ordered In₀.₅Al₀.₅N (space group Pmn2₁, No. 31); HSE03; calculated band gap: 1.8 eV; vs experiment: In0.5Al0.5N (alloy, wurtzite, P63mc): optical gap 2.56 eV (film, sputtered on sapphire, degenerate n-type 10^20-10^21 cm-3, Burstein-Moss shifted)
ordered In₀.₅Ga₀.₅N (space group P-4m2, No. 115), +2% uniaxial strain parallel to [100]; HSE06@PBE; calculated band gap: 1.1 eV; vs experiment: In0.5Ga0.5N (alloy, wurtzite, P63mc): band gap 1.75 eV (film, 295 K, optical absorption)